First-principles data

O-site F (FO) in cubic antiperovskite Ca₃PbO (1/7 substitution) was studied in GGA-PBEsol, where its lattice constant a equals 4.820 Å, its mean distance from the doped site to its 6 nearest neighbours equals 2.510 Å and its change in volume per atom equals 1.004 %.
Within r²SCAN, C-site N (NC) (next to 4 Hf and 2 Ti) in Hf₃TiC₄ (space group Pm-3m) (1/16 substitution) is found to have a lattice constant a of 4.567 Å, a mean distance from the doped site to its 6 nearest neighbours of 2.293 Å and a change in volume per atom of -0.387 %.
Cd₂HgZn₃Te₆ (space group P3m1) was studied in GGA-PBEsol, where its lattice constant a equals 4.430 Å and its lattice constant c equals 21.99 Å.
Within GGA-PBE, Ta-site vanadium in TaSiC₂ (space group P6₃mc) (1/8 substitution) is found to have a lattice constant a of 3.200 Å, a lattice constant c of 11.06 Å, a mean distance from the doped site to its 4 nearest neighbours of 1.993 Å and a change in volume per atom of -1.406 %.
Ge-site As (AsGe) in Si₄Ge₃C (space group P-43m) (1/12 substitution) was studied in GGA-PBE, where its lattice constant a equals 5.284 Å, its mean distance from the doped site to its 4 nearest neighbours equals 2.428 Å and its change in volume per atom equals 0.041 %.
Within r²SCAN, Ga₅Al₃N₈ (space group P3m1) is found to have a lattice constant a of 3.154 Å and a lattice constant c of 20.45 Å.
Zr-site Sc (ScZr) in HfZrMo₄ (space group F-43m) (1/4 substitution) was studied in GGA-PBEsol, where its lattice constant a equals 7.508 Å, its mean distance from the doped site to its 16 nearest neighbours equals 3.145 Å and its change in volume per atom equals -0.148 %.
sinoite (disilicon dinitride oxide) was studied in GGA-PBE, where its lattice constant a equals 8.963 Å, its lattice constant b equals 5.549 Å, its lattice constant c equals 4.897 Å, its density equals 2.732 g/cm³, its mean distance to the nearest neighbour equals 1.677 Å and its mean distance from Si to its 4 nearest neighbours equals 1.713 Å. In experiments on it, a = 8.871, b = 5.491, c = 4.85 Å (diffraction, on the paper's own axes) and the density is 2.81 g/cm³ (orthorhombic, theoretical (full) density).
KCl (muriate of potash) (space group Pm-3m) was studied in LDA, where its lattice constant a equals 3.626 Å, its density equals 2.595 g/cm³, its mean distance to the nearest neighbour equals 3.141 Å and its mean distance from K to its 8 nearest neighbours equals 3.141 Å. In the lab, KCl (cubic, Fm-3m) shows a density of 1.98 g/cm³ (298 K).
K₂HCl (space group R-3m) was studied in GGA-PBE, where its lattice constant a equals 4.270 Å, its lattice constant c equals 21.04 Å, its density equals 1.719 g/cm³, its mean distance to the nearest neighbour equals 2.981 Å and its shortest distance between two atoms equals 2.934 Å.
CoNi₄Si₁₀ (space group I4/mmm) was studied in GGA-PBE, where its lattice constant a equals 3.835 Å and its lattice constant c equals 27.04 Å.
A Cl substitutional (ClTe) in trigonal tellurium (1/27 substitution) was studied in PBE+D3(BJ), where its lattice constant a equals 4.285 Å, its lattice constant c equals 5.986 Å, its mean distance from the doped site to its 2 nearest neighbours equals 2.901 Å and its change in volume per atom equals -1.626 %.
Within GGA-PBE, rock-salt HfN (space group Fm-3m) is found to have a lattice constant a of 4.544 Å, a density of 13.63 g/cm³, a mean distance to the nearest neighbour of 2.272 Å and a mean distance from Hf to its 6 nearest neighbours of 2.272 Å. In experiments on HfN (Fm-3m), a = 4.52 Å (fcc) and the density is 13.84 g/cm³ (cubic, theoretical).
Within GGA-PBEsol, N-site P (P_N) in VMoN₂ (space group P-3m1) (1/18 substitution) is found to have a lattice constant a of 2.806 Å, a lattice constant c of 5.493 Å, a mean distance from the doped site to its 6 nearest neighbours of 2.252 Å and a change in volume per atom of 2.871 %.
SnSi3Ge4 (space group Amm2) (under -2% of biaxial strain in the (001) plane) was studied in GGA-PBE, where its lattice constant a equals 3.979 Å, its lattice constant b equals 7.976 Å and its lattice constant c equals 11.71 Å.
Within r²SCAN+D3(BJ), TaMoSe₄ (space group P-6m2) is found to have a lattice constant a of 3.379 Å and a lattice constant c of 12.94 Å.
Zn-site Li (LiZn) in ZnIn₂S₄ (indium zinc sulfide) (space group I4₁/amd) (1/4 substitution) was studied in GGA-PBEsol, where its lattice constant a equals 7.469 Å, its lattice constant c equals 10.67 Å, its mean distance from the doped site to its 4 nearest neighbours equals 2.415 Å and its change in volume per atom equals 0.432 %.
Within PBE+D3(BJ), N substituting for S (site 3 of 3) in Mo2S3Se (space group Pmn21) (1 in 12) is found to have a lattice constant a of 3.169 Å, a lattice constant b of 12.22 Å, a lattice constant c of 5.482 Å, a mean distance from the doped site to its 3 nearest neighbours of 2.008 Å and a change in volume per atom of -1.402 %.
Within GGA-PBEsol, ZnTe (zinc telluride) (space group I-4m2) (with +1.6% equibiaxial strain applied parallel to (001)) is found to have a lattice constant a of 4.360 Å and a lattice constant c of 5.926 Å.
Zn-site Al (AlZn) in CdZnSe₂ (space group P-4m2) (1/8 substitution) was studied in GGA-PBEsol, where its lattice constant a equals 4.144 Å, its lattice constant c equals 5.960 Å, its mean distance from the doped site to its 4 nearest neighbours equals 2.439 Å and its change in volume per atom equals 1.406 %.
Te-site P (PTe) (next to 3 Ge and 3 Sb) in GeBi₂Sb₂Te₇ (space group P-3m1) (1/21 substitution) was studied in rev-vdW-DF2, where its lattice constant a equals 4.311 Å, its lattice constant c equals 23.74 Å, its mean distance from the doped site to its 6 nearest neighbours equals 2.820 Å and its change in volume per atom equals -2.032 %.
Within GGA-PBE, Y-site Sr (SrY) in YNi₅ (space group P6/mmm) (1/6 substitution) is found to have a lattice constant a of 4.915 Å, a lattice constant c of 3.958 Å, a mean distance from the doped site to its 18 nearest neighbours of 3.088 Å and a change in volume per atom of 1.074 %.
Within GGA-PBEsol, Cd-site In (InCd) (site 3 of 3) in Cd₃HgS₃Se (space group P3m1) (16.7% In-doped) is found to have a lattice constant a of 4.204 Å, a lattice constant c of 13.78 Å, a mean distance from the doped site to its 4 nearest neighbours of 2.663 Å and a change in volume per atom of 2.129 %.
Within LDA, Ga₃Al₂P₅ (space group Cm) is found to have a lattice constant a of 12.68 Å, a lattice constant b of 3.825 Å, a lattice constant c of 9.366 Å, a density of 3.511 g/cm³, a mean distance to the nearest neighbour of 2.339 Å and a β of the conventional cell of 119.5 °.
Within r²SCAN, S-site N (NS) in ScTlS₂ (space group P6₃/mmc) (1/16 substitution) is found to have a lattice constant a of 3.772 Å, a lattice constant c of 14.75 Å, a mean distance from the doped site to its 3 nearest neighbours of 2.086 Å and a change in volume per atom of -2.310 %.
Within GGA-PBE, Si-site As (AsSi) in orthorhombic platinum monosilicide (1/16 substitution) is found to have a lattice constant a of 5.679 Å, a lattice constant b of 3.653 Å, a lattice constant c of 5.997 Å, a mean distance from the doped site to its 8 nearest neighbours of 2.716 Å and a change in volume per atom of 1.122 %.
LaRuSi (space group P4/nmm) was studied in r²SCAN, where its lattice constant a equals 4.247 Å and its lattice constant c equals 7.183 Å. In the lab, it shows a = 4.211, c = 7.078 Å (diffraction).
TaMoS₄ (space group P-6m2) was studied in rev-vdW-DF2, where its lattice constant a equals 3.246 Å and its lattice constant c equals 12.26 Å.
Within GGA-PBEsol, MgGeO₃ (magnesium metagermanate) (space group C2/m) is found to have a lattice constant a of 12.63 Å, a lattice constant b of 3.037 Å, a lattice constant c of 5.796 Å, a density of 4.425 g/cm³, a mean distance to the nearest neighbour of 1.805 Å and a β of the conventional cell of 101.9 °. When MgGeO3 (ilmenite, R-3) is measured, the density is 4.97 g/cm³.
Within PBE+D3(BJ), Br substituting for S in ZrSnSSe3 (space group P3m1) (1 in 4) is found to have a lattice constant a of 3.751 Å, a lattice constant c of 12.07 Å, a mean distance from the doped site to its 3 nearest neighbours of 2.816 Å and a change in volume per atom of 0.898 %.
Within GGA-PBEsol, Ge₃Si₃N₈ (space group Pm) is found to have a lattice constant a of 7.815 Å, a lattice constant b of 2.995 Å and a lattice constant c of 7.845 Å.
Ta₃NbO₁₀ (space group Amm2) was studied in GGA-PBE, where its lattice constant a equals 7.195 Å, its lattice constant b equals 7.211 Å, its lattice constant c equals 9.531 Å, its density equals 5.344 g/cm³, its mean distance to the nearest neighbour equals 1.876 Å and its mean distance from Ta to its 5 nearest neighbours equals 1.937 Å.